Fe3 Ni3 Pd1 Pt1 [P4mm], palladium-site copper, 1 out of 4 | PET-OMat-S (machine-learned potential) | substitution energy 0.32 eV
Cl1 F2 K1 (112̄0) surface [R3̄m], t_film = 10.8 Å | PET-MAD-S 1.6+D3(BJ) (machine-learned potential) | surface energy γ 0.23 J m⁻²
Ge2 Ni1 Ru3 Si1 Zr2 [Pm] | PBEsol | ΔE_f -0.60 eV/atom
Mg3 Se4 Zn1 [I4̄2m] | r2SCAN | elastic modulus C44 28.57 GPa | highest zone-center phonon frequency of the computed cell 309.8 cm-1 | Poisson's ratio (Voigt–Reuss–Hill average) 0.334 | longitudinal acoustic velocity (polycrystalline average) 4.630 km s⁻¹ | polycrystalline transverse sound velocity 2.310 km s⁻¹ | Debye temperature from elastic constants 262.7 K
La1 Mn1 O6 Sb1 [P312] | HISS | calculated E_gap 4.87 eV
Br1 O7 Pb4 [C2/m], dopants far apart | CHGNet 0.3.0 (machine-learned potential) | pair interaction energy (negative = attractive) -0.490 eV
Al1 Fe1 H6 Na1 [P312], neutral interstitial oxygen atom, 72-site supercell | LDA (remark: doubtful: the cell's symmetry or starting geometry may have kept it from a lower structure) | maximum site-projected spin moment 0.372 μ_B
Ag5 Al2 Cu1 Ni2 [Pm] | PBEsol+DMFT | largest paramagnetic-state d-shell local moment at long times 0.417 μ_B | largest instantaneous d-shell magnetic moment 1.012 μ_B | quasiparticle mass enhancement 2.032
Au6 In1 Sn3 [Cmc2₁] | PBEsol | ΔE_f -0.11 eV/atom
La3 Pd5 Si1 [C2/m], palladium-site silver (12-fold site), 1 out of 20 | r2SCAN | D(E) averaged from about 0.4 eV below to about 0.4 eV above E_F 0.481 states/eV per atom
Mo6 Nb1 Ta5 [Immm], neutral niobium-on-tantalum antisite (site 1 of 3), supercell size: 24 atoms, reference: pure elements | r2SCAN | formation energy 0.12 eV
Al2 Au2 La1 Zn1 [C2/m], gold-site gallium, 1 out of 8 | GAM | D(E) averaged from about 0.4 eV below to about 0.4 eV above E_F 0.484 states/eV per atom
Ag1 Cu3 Ni1 [R3m] | r2SCAN+rVV10 | D(E) averaged from about 0.2 eV below to about 0.2 eV above E_F 0.442 states/eV per atom | spin polarisation near the Fermi level -28.15 % | maximum site-projected spin moment 0.479 μ_B
At3 Cs1 K2 [P3̄m1] | PBEsol | calculated minimum direct band gap 2.947 eV
Ag2 I6 Tc1 [R3̄], nanosheet, 2 layers thick | HSE06 | calculated E_gap 0.00 eV
D024 TiPd3 [P63/mmc], Pb substituting for Ti (site 2 of 2), 1 in 12 | PBEsol | substitution energy 1.65 eV
Au7Al3 [P63mc] | HSE06 | D(E) averaged from about 0.4 eV below to about 0.4 eV above E_F 0.237 states/eV per atom
AgPbAsS3 [P21/c], (001) surface, 7.2 Å film | HSE12 | conduction band minimum below the vacuum level 3.27 eV
Ba1 Cl6 In1 Li1 (112̄0) surface [P312], t_film = 13.1 Å | r2SCAN+SOC | calculated E_gap 3.62 eV
huntite-type YAl₃B₄O₁₂ | PBEsol | calculated widest band gap in the vicinity of the Fermi level 5.412 eV | calculated E_LUMO − E_HOMO 5.412 eV; vs measured: optical gap 7.29 eV (vacuum-ultraviolet transmission cutoff)
Cu1 Ni1 Zr4 [I422] | SOGGA | D(E) averaged from about 0.4 eV below to about 0.4 eV above E_F 1.207 states/eV per atom
MgCu9In2 [C2/m], neutral Cu vacancy (site 2 of 3), 36-atom cell | r2SCAN | mean radial displacement of the defect's first coordination shell (positive outward) -0.096 angstrom | largest displacement magnitude among host-lattice atoms 0.172 angstrom
Nb1 S8 Zr3 [R3̄m], neutral sulfur self-interstitial, 24-site supercell | MS-B86bl | D(E) averaged from about 0.4 eV below to about 0.4 eV above E_F 0.351 states/eV per atom
Ta5Mo [P-3m1] | r2SCAN | unit cell dimension a 4.632 angstrom | unit cell dimension c 5.678 angstrom | mass density 15.75 g cm⁻³ | mean nearest-neighbour (NN) spacing 2.815 angstrom | shortest interatomic distance 2.814 angstrom